Formula, Symmetry, System, measured, Method, V/N [A^3/atom]
2H-tungsten diselenide, No. 194, ε_biax = -2% in the (0001) plane, unstrained WSe2 (P63/mmc): volume = 20.15 Å³/atom (diffraction), PBE+D3(BJ), 19.2
sodium metasilicate, No. 36, ε_biax = -1.2% in the (010) plane, unstrained Na2SiO3 (Cmc21): volume = 12.58 Å³/atom (diffraction), PBEsol, 12.7
tungsten trisulfide, No. 129, at a pressure of 6 GPa, -, PBE+D3(BJ), 23.7
cubic SrZrO3, Pm-3m, -, SrZrO3 (Pnma): volume = 13.79 Å³/atom (diffraction), TPSS, 14.4
BiGe2Sb3Se8, No. 160, -, -, LDA, 24.9
LuIn2Ga, P4/mmm, +0.8% uniaxial strain along [100], -, PBEsol, 21.5
C3Ge3Si2, No. 6, ε_biax = +0.8% in the (100) plane, -, GFN1-xTB (tight binding), 14.9
CuTe, P63mc, -, CuTe (Pmmn): volume = 22.45 Å³/atom (diffraction), LDA, 24.1